{"compound": "wurtz-stannite Li2CdSiS4(010)", "method": "r²SCAN", "E_vac − E_VBM [eV]": 6.15}
{"compound": "double perovskite Ba2ZnMoO6", "method": "the study of doping limits (r²SCAN, against HSE06's band edges)", "lowest Fermi level attainable by p-type doping, referenced to the VBM [eV]": 1.65, "n-type doping limit below the conduction band minimum [eV]": -0.19}
{"compound": "Bi2 Ca4 O1", "space_group": "I4/mmm", "method": "G0W0 from r²SCAN (with r²SCAN's spin-orbit coupling added)", "calculated direct QP gap (G₀W₀+SOC) [eV]": 1.72, "calculated energy of the minimum direct gap above E_g in G₀W₀ with SO coupling [eV]": 0.27}
{"compound": "Ca1 Cu2 S2", "space_group": "P-3m1", "system": "Cu monovacancy (VCu)", "method": "the study of a defect (r²SCAN, against HSE06's band edges)", "defect formation energy for a midgap Fermi level, minimized over the allowed atomic chemical potentials [eV]": -0.35}
{"compound": "α-diarsenic tritelluride", "space_group": "C2/m", "system": "interstitial H atom (H_i)", "method": "r²SCAN+rVV10, against HSE06's band edges", "depth of the defect's deepest level from the nearer band edge [eV]": 0.37, "donor transition level below the conduction band minimum [eV]": 0.37, "defect acceptor level above the valence band edge [eV]": 0.39, "ΔE_form(H_i, q = +1) at the VBM [eV]": 1.37}
{"compound": "Ba1 Pb3 Te4", "space_group": "R-3m", "method": "r²SCAN+rVV10", "magnetization M [μB per atom]": 0.00}
{"compound": "chalcopyrite copper aluminium disulphide", "space_group": "I-42d", "method": "DD-r²SCANH with spin-orbit coupling", "minimum direct energy gap less the fundamental gap with the dielectric-dependent hybrid DD-r²SCANH [eV]": 0.00}
{"compound": "B1 N2 Ti4", "space_group": "Cmcm", "system": "strontium dissolved at low concentration", "method": "r²SCAN", "solution energy of Sr [eV]": 4.61, "solution energy of Sr at the solubility limit [eV]": 4.61, "relaxation volume of the Sr solute [Å³]": 14.4}
{"compound": "ν-dysprosium orthoborate", "space_group": "P-1", "system": "interstitial Mg atom (Mg_i)", "method": "r²SCAN, against HSE06's band edges", "remark": "4f levels left out", "donor transition level below the conduction band minimum [eV]": 2.83, "depth of the defect's deepest level from the nearer band edge [eV]": 2.83}
{"compound": "Ag4 Ir3 Nb1 O32 S8", "space_group": "C2/m", "method": "r²SCANh", "calculated bandgap [eV]": 1.77}
{"compound": "SrGe2O5", "space_group": "Cmce", "method": "DD-r²SCANH with spin-orbit coupling", "minimum direct energy gap less the fundamental gap with the dielectric-dependent hybrid DD-r²SCANH [eV]": 0.00}
{"compound": "ZrGe (zirconium monogermanide)", "space_group": "Cmcm", "system": "(010)-oriented surface", "method": "r²SCAN", "vacuum work function [eV]": 4.38}
{"compound": "Pd7 Ta1", "space_group": "C2/m", "method": "r²SCAN", "magnetization M [μB per atom]": 0.00}
{"compound": "ordered Ga0.25Al0.75As", "space_group": "I-43m", "method": "r²SCAN", "atomic volume [Å³/atom]": 22.9}
{"compound": "Y2PdZn16", "space_group": "R3m", "method": "r²SCAN", "formation enthalpy [eV per atom]": -0.33}
{"compound": "AgMg2InSe4", "space_group": "Cm", "method": "the study of doping limits (r²SCAN, against HSE06's band edges)", "n-type doping limit below the conduction band minimum [eV]": -0.14, "lowest Fermi level attainable by p-type doping, referenced to the VBM [eV]": 0.33}
{"compound": "In2 Li1 Ru1", "space_group": "Fm-3m", "method": "r²SCAN", "atomic volume [Å³/atom]": 16.9, "expt.": "volume = 16.69 Å³/atom (diffraction)"}
{"compound": "K2NiF4-type dicalcium germanate", "space_group": "I4/mmm", "system": "Ge-site Ni (NiGe)", "method": "the study of a defect (r²SCAN, against HSE06's band edges)", "defect formation energy for a midgap Fermi level, minimized over the allowed atomic chemical potentials [eV]": -0.51}
{"compound": "TiV2O4", "space_group": "P-1", "system": "(011) surface", "method": "r²SCAN+U+rVV10", "γ_surf [J m⁻²]": 1.59}
{"compound": "Mo1 O6 Sc2(11-20)", "space_group": "P321", "system": "on: anion", "method": "r²SCAN", "adsorption energy of atomic hydrogen on a surface anion [eV]": -0.48}
{"compound": "PtAu15", "space_group": "P-6m2", "method": "r²SCAN", "shear modulus of elasticity [GPa]": 23, "Young's modulus (Y) [GPa]": 67}
{"compound": "Mg1 N1 Zr3", "space_group": "Pm-3m", "method": "r²SCAN, with the LDA for the positron", "positron bulk lifetime τ_b [ps]": 170}
{"compound": "Nb3 Tc1(211)", "space_group": "Fm-3m", "method": "r²SCAN", "vacuum work function [eV]": 3.80}
{"compound": "O8 Ru3 Ti1", "space_group": "Immm", "method": "r²SCAN", "crystal elongation from the Wulff construction": 1.15, "Wulff shape flatness": 1.207, "proportion of the equilibrium particle surface occupied by the dominant facet type [%]": 37, "weighted surface energy of the Wulff shape [J m⁻²]": 1.28, "ΔE_f (5 nm particle) [eV per atom]": -1.570, "degree of sphericity of the equilibrium crystal habit": 0.89}